RuIrNi2Si8 [P4/mmm]; PET-OMat-S (machine-learned potential); Hill shear modulus: 44.41 GPa; Young's modulus (Voigt–Reuss–Hill average): 121.5 GPa; single-crystal elastic constant C11: 188.8 GPa; single-crystal elastic constant C12: 129.5 GPa; single-crystal elastic constant C13: 134.1 GPa; single-crystal elastic constant C33: 209.0 GPa
tetragonal MgAl2Se4 [I-42m]; PET-MAD-S 1.6 (machine-learned potential); Hill shear modulus: 21.81 GPa; Young's modulus (Voigt–Reuss–Hill average): 55.48 GPa; single-crystal elastic constant C11: 63.47 GPa; single-crystal elastic constant C12: 44.46 GPa; single-crystal elastic constant C13: 25.93 GPa; single-crystal elastic constant C33: 53.07 GPa
Cs2SCl4Br2 [I4/mmm]; PET-OMat-S+D3(BJ) (machine-learned potential); Hill shear modulus: 7.51 GPa; Young's modulus (Voigt–Reuss–Hill average): 19.05 GPa; single-crystal elastic constant C11: 23.20 GPa; single-crystal elastic constant C12: 7.95 GPa; single-crystal elastic constant C13: 10.62 GPa; single-crystal elastic constant C33: 18.61 GPa
orthorhombic AlCu3 [Pmmm]; PET-OMAD-S (machine-learned potential); Hill shear modulus: 53.71 GPa; Young's modulus (Voigt–Reuss–Hill average): 142.1 GPa; VRH Poisson's ratio: 0.323; longitudinal sound velocity v_l (polycrystalline): 5.236 km s⁻¹; speed of sound (shear waves, polycrystal): 2.678 km s⁻¹; Debye temperature Θ_D from the average sound velocity: 389.4 K; vs lab value: AlCu3 (bcc, Im-3m): Young's modulus 81.4 GPa (polycrystal, 873 K)
cubic indium(III) nitride; r2SCAN; Hill shear modulus: 55.20 GPa; Young's modulus (Voigt–Reuss–Hill average): 146.3 GPa; single-crystal elastic constant C11: 178.4 GPa; single-crystal elastic constant C12: 120.2 GPa; single-crystal elastic constant C44: 84.55 GPa; Γ-point frequency of the computational cell's topmost phonon branch: 573.8 cm^-1
tetragonal In4NPAs2 [I-4]; GFN1-xTB (tight binding); Hill shear modulus: 18.09 GPa; Young's modulus (Voigt–Reuss–Hill average): 49.35 GPa; single-crystal elastic constant C11: 79.92 GPa; single-crystal elastic constant C12: 51.92 GPa; single-crystal elastic constant C13: 51.28 GPa; single-crystal elastic constant C33: 74.54 GPa
MgYNO [Pmc21]; PBEsol; Hill shear modulus: 42.26 GPa; Young's modulus (Voigt–Reuss–Hill average): 113.3 GPa; VRH Poisson's ratio: 0.340; longitudinal sound velocity v_l (polycrystalline): 6.448 km s⁻¹; speed of sound (shear waves, polycrystal): 3.175 km s⁻¹
monoclinic Ba2Bi2O2Se3 [C2/m]; PBEsol; Hill shear modulus: 23.37 GPa; Young's modulus (Voigt–Reuss–Hill average): 59.17 GPa; Γ-point frequency of the computational cell's topmost phonon branch: 517.6 cm^-1; VRH Poisson's ratio: 0.266; longitudinal sound velocity v_l (polycrystalline): 3.268 km s⁻¹; speed of sound (shear waves, polycrystal): 1.845 km s⁻¹
monoclinic TiRhAu [C2/c]; PET-OMat-S (machine-learned potential); Hill shear modulus: 41.28 GPa; Young's modulus (Voigt–Reuss–Hill average): 114.7 GPa; VRH Poisson's ratio: 0.389; longitudinal sound velocity v_l (polycrystalline): 4.319 km s⁻¹; speed of sound (shear waves, polycrystal): 1.843 km s⁻¹; Debye temperature Θ_D from the average sound velocity: 246.9 K
monoclinic CaAuInGa [C2/m]; PET-OMat-S (machine-learned potential); Hill shear modulus: 27.76 GPa; Young's modulus (Voigt–Reuss–Hill average): 71.48 GPa; VRH Poisson's ratio: 0.288; longitudinal sound velocity v_l (polycrystalline): 3.456 km s⁻¹; speed of sound (shear waves, polycrystal): 1.887 km s⁻¹; Debye temperature Θ_D from the average sound velocity: 222.1 K
hexagonal SrPtGa [P-6m2]; PET-OMAD-S (machine-learned potential); Hill shear modulus: 20.04 GPa; Young's modulus (Voigt–Reuss–Hill average): 54.51 GPa; single-crystal elastic constant C11: 119.2 GPa; single-crystal elastic constant C12: 91.29 GPa; single-crystal elastic constant C13: 35.59 GPa; single-crystal elastic constant C33: 71.17 GPa
monoclinic AgCdAlTe3 [Cm]; PET-OMat-S+D3(BJ) (machine-learned potential); Hill shear modulus: 12.90 GPa; Young's modulus (Voigt–Reuss–Hill average): 35.30 GPa; VRH Poisson's ratio: 0.368; longitudinal sound velocity v_l (polycrystalline): 3.344 km s⁻¹; speed of sound (shear waves, polycrystal): 1.529 km s⁻¹; Debye temperature Θ_D from the average sound velocity: 162.3 K
rhombohedral RbCO3 [R-3c]; HSE06; Hill shear modulus: 4.39 GPa; Young's modulus (Voigt–Reuss–Hill average): 11.91 GPa; single-crystal elastic constant C11: 24.42 GPa; single-crystal elastic constant C12: 10.95 GPa; single-crystal elastic constant C13: 11.64 GPa; single-crystal elastic constant C33: 14.07 GPa
tetragonal YHfCu4 [P4/mmm]; PET-OMAD-S (machine-learned potential); Hill shear modulus: 40.81 GPa; Young's modulus (Voigt–Reuss–Hill average): 108.9 GPa; single-crystal elastic constant C11: 129.7 GPa; single-crystal elastic constant C12: 102.1 GPa; single-crystal elastic constant C13: 88.39 GPa; single-crystal elastic constant C33: 173.0 GPa
hexagonal lead(II) telluride (PbTe) [P6_3/mmc]; PET-OMAD-S (machine-learned potential); Hill shear modulus: 14.06 GPa; Young's modulus (Voigt–Reuss–Hill average): 37.39 GPa; single-crystal elastic constant C11: 40.63 GPa; single-crystal elastic constant C12: 30.52 GPa; single-crystal elastic constant C13: 32.39 GPa; single-crystal elastic constant C33: 69.98 GPa; vs lab value: PbTe (Fm-3m): shear modulus 23.1 GPa, Young's modulus 58 GPa
Ba2Ag2SeTeCl2 [P4mm]; PET-MAD-S 1.6+D3(BJ) (machine-learned potential); Hill shear modulus: 17.71 GPa; Young's modulus (Voigt–Reuss–Hill average): 46.02 GPa; single-crystal elastic constant C11: 68.42 GPa; single-crystal elastic constant C12: 25.56 GPa; single-crystal elastic constant C13: 29.60 GPa; single-crystal elastic constant C33: 43.96 GPa
trigonal Na2BaO2 [P-3m1]; PBEsol; Hill shear modulus: 35.73 GPa; Young's modulus (Voigt–Reuss–Hill average): 89.72 GPa; single-crystal elastic constant C11: 106.8 GPa; single-crystal elastic constant C12: 36.56 GPa; single-crystal elastic constant C13: 42.05 GPa
orthorhombic GeSi9C2 [Pmm2]; PET-MAD-S 1.6 (machine-learned potential); Hill shear modulus: 70.71 GPa; Young's modulus (Voigt–Reuss–Hill average): 176.2 GPa; VRH Poisson's ratio: 0.246; calculated Vickers hardness (empirical relation): 10.68 GPa; longitudinal sound velocity v_l (polycrystalline): 8.459 km s⁻¹; speed of sound (shear waves, polycrystal): 4.908 km s⁻¹
tetragonal TiNbGe2As2 [P4mm]; SevenNet-0 (machine-learned potential); Hill shear modulus: 44.75 GPa; Young's modulus (Voigt–Reuss–Hill average): 119.9 GPa; single-crystal elastic constant C11: 179.6 GPa; single-crystal elastic constant C12: 113.7 GPa; single-crystal elastic constant C13: 79.12 GPa; single-crystal elastic constant C33: 220.6 GPa
MgTiTeO6 [P312]; r2SCAN; Hill shear modulus: 67.25 GPa; Young's modulus (Voigt–Reuss–Hill average): 172.1 GPa; single-crystal elastic constant C11: 290.4 GPa; single-crystal elastic constant C12: 132.2 GPa; single-crystal elastic constant C13: 60.27 GPa
monoclinic YScIn2N4 [P2/m]; PBEsol; Hill shear modulus: 97.11 GPa; Young's modulus (Voigt–Reuss–Hill average): 247.6 GPa; VRH Poisson's ratio: 0.275; longitudinal sound velocity v_l (polycrystalline): 6.731 km s⁻¹; speed of sound (shear waves, polycrystal): 3.750 km s⁻¹
orthorhombic Sc6AlN7 [Immm]; PET-OMAD-S (machine-learned potential); Hill shear modulus: 160.4 GPa; Young's modulus (Voigt–Reuss–Hill average): 379.9 GPa; VRH Poisson's ratio: 0.184; longitudinal sound velocity v_l (polycrystalline): 9.761 km s⁻¹; speed of sound (shear waves, polycrystal): 6.071 km s⁻¹; Debye temperature Θ_D from the average sound velocity: 902.4 K
trigonal BaMgAg2V2O8 [P-3]; PET-OMAD-S (machine-learned potential); Hill shear modulus: 30.93 GPa; Young's modulus (Voigt–Reuss–Hill average): 83.29 GPa; single-crystal elastic constant C11: 151.1 GPa; single-crystal elastic constant C12: 86.42 GPa; single-crystal elastic constant C13: 59.73 GPa; single-crystal elastic constant C33: 115.9 GPa
Ti2TaSb [P4/mmm]; MACE-MPA-0 (machine-learned potential); Hill shear modulus: 48.93 GPa; Young's modulus (Voigt–Reuss–Hill average): 130.9 GPa; single-crystal elastic constant C11: 165.3 GPa; single-crystal elastic constant C12: 130.8 GPa; single-crystal elastic constant C13: 94.31 GPa; single-crystal elastic constant C33: 241.3 GPa
trigonal HfNb2Au9 [P-3m1]; MACE-MPA-0 (machine-learned potential); Hill shear modulus: 19.27 GPa; Young's modulus (Voigt–Reuss–Hill average): 55.40 GPa; single-crystal elastic constant C11: 184.4 GPa; single-crystal elastic constant C12: 134.0 GPa; single-crystal elastic constant C13: 124.6 GPa; single-crystal elastic constant C33: 193.7 GPa
Ir5Tl [Cmmm]; PET-OMat-S (machine-learned potential); Hill shear modulus: 95.73 GPa; Young's modulus (Voigt–Reuss–Hill average): 254.3 GPa; VRH Poisson's ratio: 0.328; longitudinal sound velocity v_l (polycrystalline): 4.278 km s⁻¹; speed of sound (shear waves, polycrystal): 2.163 km s⁻¹; Debye temperature Θ_D from the average sound velocity: 287.9 K
orthorhombic GaAl3P3N [Pmm2]; GFN1-xTB (tight binding); Hill shear modulus: 37.09 GPa; Young's modulus (Voigt–Reuss–Hill average): 95.29 GPa; VRH Poisson's ratio: 0.285; calculated Vickers hardness (empirical relation): 5.600 GPa; longitudinal sound velocity v_l (polycrystalline): 6.640 km s⁻¹; speed of sound (shear waves, polycrystal): 3.643 km s⁻¹
trigonal La3As2P [P-3m1]; HSE06; Hill shear modulus: 46.64 GPa; Young's modulus (Voigt–Reuss–Hill average): 115.2 GPa; single-crystal elastic constant C11: 131.2 GPa; single-crystal elastic constant C12: 37.48 GPa; single-crystal elastic constant C13: 48.70 GPa; single-crystal elastic constant C33: 119.2 GPa
monoclinic LaY3GePTe2 [Pm]; PET-OMat-S (machine-learned potential); Hill shear modulus: 37.28 GPa; Young's modulus (Voigt–Reuss–Hill average): 93.36 GPa; Γ-point frequency of the computational cell's topmost phonon branch: 258.6 cm^-1; mixing enthalpy with respect to P2/m La4GePTe2 and P2/m Y4GePTe2: 4.585 meV atom⁻¹; VRH Poisson's ratio: 0.252; longitudinal sound velocity v_l (polycrystalline): 4.456 km s⁻¹
LaYAg2 [P4/mmm]; PET-OMat-S (machine-learned potential); Hill shear modulus: 20.40 GPa; Young's modulus (Voigt–Reuss–Hill average): 54.61 GPa; single-crystal elastic constant C11: 75.77 GPa; single-crystal elastic constant C12: 44.44 GPa; single-crystal elastic constant C13: 45.75 GPa; single-crystal elastic constant C33: 83.91 GPa
Mg3Zn2HgS6 [P3m1]; PET-OMat-S (machine-learned potential); Hill shear modulus: 20.76 GPa; Young's modulus (Voigt–Reuss–Hill average): 55.63 GPa; single-crystal elastic constant C11: 85.65 GPa; single-crystal elastic constant C12: 45.10 GPa; single-crystal elastic constant C13: 40.18 GPa; single-crystal elastic constant C33: 98.10 GPa
tetragonal MgBePb2As4 [I-4]; PET-OMAD-S (machine-learned potential); Hill shear modulus: 19.82 GPa; Young's modulus (Voigt–Reuss–Hill average): 52.41 GPa; single-crystal elastic constant C11: 63.33 GPa; single-crystal elastic constant C12: 40.31 GPa; single-crystal elastic constant C13: 41.04 GPa; single-crystal elastic constant C33: 71.89 GPa